{"formula": "TiTa2NbC4", "sg": "#119", "xc": "DFT (PBEsol)", "incompressibility [GPa]": 321}
{"formula": "Ga2AlN3", "sg": "#119", "case": "(001) biaxial strain, ε = -1%", "xc": "DFT (PBEsol)", "isotropic shear modulus μ (Hill approximation) [GPa]": 109.2, "E_VRH [GPa]": 277.4, "elastic stiffness constant C11 [GPa]": 387.9, "elastic stiffness constant C12 [GPa]": 58.22, "elastic stiffness constant C13 [GPa]": 156.7}
{"formula": "palladium ditelluride", "sg": "#164", "case": "P = 2 GPa", "xc": "SevenNet-0 (machine-learned potential)", "average volume per atom [Å3/atom]": 24.7, "observed": "PdTe2 (P-3m1) at ambient pressure: volume = 23.90 Å³/atom (113 K, diffraction)"}
{"formula": "zinc-blende BP", "sg": "F-43m", "xc": "WC", "computed E_g [eV]": 1.14, "observed": "band gap = 2.0 eV (adamantine, 300 K)"}
{"formula": "ScGaN2", "sg": "#156", "xc": "GW (G0W0@PBE)", "computed minimum vertical band gap [eV]": 3.195}
{"formula": "KSnP", "sg": "#186", "xc": "DFT (PBEsol)", "remark": "doubtful", "ε(0)": 12.0}
{"formula": "3C-silver", "case": "P = 20 GPa", "xc": "SCC-DFTB (tight binding)", "DOS near E_F (about ±0.2 eV) [states/eV per atom]": 0.294, "⟨v_F⟩ [10⁵ m/s]": 12.68}
{"formula": "purple plague (AuAl2)", "sg": "Fm-3m", "xc": "rev-vdW-DF2", "DOS near E_F (about ±0.2 eV) [states/eV per atom]": 0.305, "⟨v_F⟩ [10⁵ m/s]": 10.88, "polarization-averaged intraband plasma energy [eV]": 7.588, "orientationally averaged ρλ figure of merit [10⁻¹⁶ Ω m²]": 10.22}
{"formula": "cubic VFeSb", "case": "P = 6 GPa", "xc": "hybrid DFT (HSE06)", "computed E_g [eV]": 1.38}
{"formula": "TiRhAl2", "sg": "#156", "xc": "DFT (PBEsol)", "Debye temperature from elastic constants [K]": 437.9}
{"formula": "HfNbC2", "sg": "#123", "xc": "DFT (r2SCAN)", "resistivity ρ at 300 K [μΩ·cm]": 23.1}
{"formula": "D022 TiAl3", "sg": "I4/mmm", "xc": "DFT (PBE)", "DOS near E_F (about ±0.2 eV) [states/eV per atom]": 0.442, "⟨v_F⟩ [10⁵ m/s]": 4.576}